Computed values

crystal  symmetry  case  observed  functional  remark  result
Ga2PSb  I-42d, #122  -  -  DFT-PBEsol  -  formation energy -0.2 eV/atom
InAlZnO4 (indium aluminum zinc oxide)  R3m, #160  (11-20)-oriented surface, 6.6 Å film  -  PBE+D3  -  ionization energy 6.3 eV
CrMnAs2 (chromium manganese arsenide)  -  (010)-cut slab, about 12 Å thick (on the ordered crystal's own axes), with V for the outermost Cr  -  DFT-PBEsol  -  work function 3.7 eV
BN  Fmm2  sheet, 3 layers  BN (cubic, F-43m): electron affinity = -0.3 eV  HSE06@PBE  -  electron affinity 1.4 eV
Ni3Al4 intermetallic  C2/m, #12  -  -  BLYP  -  density of states within about 0.2 eV of the Fermi level 0.479 states/eV per atom
Mg3Zn2O5  I4/mmm  (110) surface, 6.4 Å film  -  B3LYP  -  electron affinity 2.0 eV
HfSnO4 (hafnium tin oxide)  I41/amd, #141  -  -  PBEsol0  -  theoretical widest gap near the Fermi level 4.692 eV; theoretical gap between filled and empty levels 4.692 eV
Fe3CoPtNi intermetallic  Amm2, #38  (010)-oriented surface, 5.6 Å film  -  DFT (r2SCAN)  -  net magnetic moment 2.0 μB/atom
FeB4  Pnnm  -  volume = 7.28 Å³/atom (diffraction)  DFT-PBE  -  volume 7 Å³/atom
CoFe intermetallic  R-3m, #166  (11-20)-oriented surface, 5.0 Å film  -  DFT-PBEsol  doubtful  density of states within about 0.2 eV of the Fermi level 1.130 states/eV per atom; spin polarisation near the Fermi level -66.24 %
Ga2AlAs3 (gallium aluminum arsenide)  P1, #1  neutral missing gallium atom (v_Ga) (site 2 of 4), 24-atom cell, from the pure elements  -  DFT-PBE  doubtful: it includes the strain energy of another functional's geometry  formation energy 3.0 eV
Cr2VTe4 (chromium vanadium telluride)  C2/m, #12  (001)-oriented surface, 12.3 Å film  -  DFT-PBE  -  mean distance to the nearest neighbour 2.672 Å; distance between the film's outermost nuclei 11.47 Å; shortest distance between two atoms 2.575 Å